Calculated properties

LuCdNO (Pmma) | r2SCAN-L | atomic volume 15.5 Å³/atom
GaTa2C (R3m) | DFT-PBEsol | lowest optical phonon frequency at Γ (imaginary shown as negative) 110.8 cm⁻¹ | phonon contribution to the basal-plane electrical resistivity at 300 K 11.53 micro-ohm cm | 300 K lattice-scattering resistivity along c 61.51 micro-ohm cm | electron-phonon coupling strength λ 0.368 | electron mean free path at 300 K 8.710 nm
PtSnTiS6 (P3m1), applied [1-100]–[11-20] shear of +3.6% | optB88-vdW | shearing stress 1.914 GPa
Ni2VSi2 (I4/mmm) | DFT-HSE06 | net spin moment 0.22 μB per atom
Al2CuAgS4 (I-42m) | DFT (LDA) | B0 91 GPa
Ti3Te5Se (R3) | rVV10 | lowest optical phonon frequency at Γ (imaginary shown as negative) 84.99 cm⁻¹
ZrTiSb (I4mm) | DFT-r2SCAN | DOS near EF (about ±0.2 eV) 0.998 states/eV per atom | Fermi velocity averaged over the Fermi surface 2.349 10⁵ m/s | orientationally averaged unscreened plasma frequency 3.020 eV | bare in-plane plasma frequency ωp,ab 2.629 eV | ħω_p,c 3.679 eV | orientationally averaged ρλ figure of merit 14.44 10⁻¹⁶ Ω m²
Hg4BeTe5 (I-4) | DFT-PBEsol | lowest optical phonon frequency at Γ (imaginary shown as negative) 27.56 cm⁻¹
Sn2Be2PAs3 (C2) | DFT-HSE06 (remark: without LO-TO splitting) | top zone-centre optical mode 557 cm⁻¹
NiCuIn4 (P4/mmm), on the lattice of NiAgIn4 | DFT (LDA) | DOS near EF (about ±0.2 eV) 0.408 states/eV per atom
Mg2Ti2Pd (I4/mmm) | DFT-r2SCAN | atomic volume 18.1 Å³/atom
trilithium nitride (Li3N) (Pm-3m) | WC | atomic volume 14.7 Å³/atom [measured: Li3N (P6/mmm): volume = 11.36 Å³/atom (diffraction)]
CsBrF2 (Pnnm), (010)-plane biaxial strain: +0.5% | SevenNet-0 (machine-learned potential) (remark: doubtful: it relaxed to a cell whose proportions differ from the given one's by over 8%) | E_strain 0.089 meV atom⁻¹ | mean in-plane stress σ∥ (positive = tensile) 0.097 GPa
PbZr2Ba3O9 (P-3m1) | DFT-r2SCAN | atomic volume 15.1 Å³/atom
CuPtMoTi (Pmmm) | SCAN+rVV10 | formation energy from the elements -0.43 eV atom⁻¹
In2CoSc3 (P4/mmm), (110)-plane biaxial strain: +1.2% | DFT-PBEsol | lowest optical phonon frequency at Γ (imaginary shown as negative) 70.59 cm⁻¹
Zn2CdSTe2 (I-4m2), uniaxial strain ε = +3% along [001] | DFT-HSE06 | average strain perpendicular to the loading direction -1.084 %
In4SeS3 (Pm) | r2SCAN+D3(BJ) | electron effective mass 0.16 m0
α-magnesium dihydride | DFT-r2SCAN | length of lattice vector a 4.472 angstrom | cell parameter along the c axis 2.989 angstrom | ρ_calc 1.462 g cm⁻³ | mean nearest-neighbour distance 1.927 angstrom | shortest Mg nearest-neighbour distance 1.927 angstrom | distance from magnesium to the furthest atom in its first coordination sphere 1.939 angstrom [measured: a = 4.517, c = 3.021 Å (rutile, 298 K), density = 1.45 g/cm³]
MoNa2OF5 (I4mm) | DFT-HSE06 | formation energy from the elements -2.61 eV atom⁻¹
La2C2P4ClF (Pm) | DFT-PBEsol | G_Hill 12.53 GPa | VRH Young's modulus 33.72 GPa | Poisson's ratio (Hill) 0.346 | longitudinal sound speed in the polycrystalline material 3.723 km/s | aggregate shear-wave velocity VS 1.808 km/s | θD^el 219.9 K
LiScNiSi (F-43m), +2.4% biaxial strain in the (001) plane | Hartree-Fock | lowest optical phonon frequency at Γ (imaginary shown as negative) 163.7 cm⁻¹
Sn9C (R3m) | DFT-HSE06 | atomic volume 31.3 Å³/atom
SnSiO4 (I-4), -3.6% uniaxial strain along [100] | SCAN | calculated bandgap 3.91 eV
chalcopyrite zinc tin diarsenide (I-42d) | DFT-HSE06 | calculated smallest valence-to-conduction band gap at the same k-point 0.665 eV [measured: band gap = 0.7 eV]
TeSe2 (R-3m), (0001)-plane biaxial strain: +2% | CHGNet 0.3.0+D3(BJ) (machine-learned potential) (remark: doubtful: it relaxed to a cell whose proportions differ from the given one's by over 8%) | atomic volume 26.0 Å³/atom
In3B2P3As2 (Imm2) | DFT-PBEsol | lowest optical phonon frequency at Γ (imaginary shown as negative) 37.73 cm⁻¹
SnSc3 (P63/mmc) | r2SCAN+SOC | calculated bandgap 0.00 eV
GaB2P3 (P3m1) | WC (remark: without LO-TO splitting) | top zone-centre optical mode 745 cm⁻¹
Li2CsAs (Pmmn), keeping the CsLi2Sb lattice | mTASK | calculated smallest valence-to-conduction band gap at the same k-point 3.322 eV
AlIn2La3 (P-3m1) | DFT (LDA) (remark: doubtful: it includes the strain energy of another functional's geometry) | formation energy from the elements -0.45 eV atom⁻¹
RuNi3Mn2Sc2 (Fmmm) | SevenNet-l3i5 (machine-learned potential) | G_Hill 39.35 GPa | VRH Young's modulus 107.8 GPa | Poisson's ratio (Hill) 0.370 | longitudinal sound speed in the polycrystalline material 5.196 km/s | aggregate shear-wave velocity VS 2.362 km/s | θD^el 328.6 K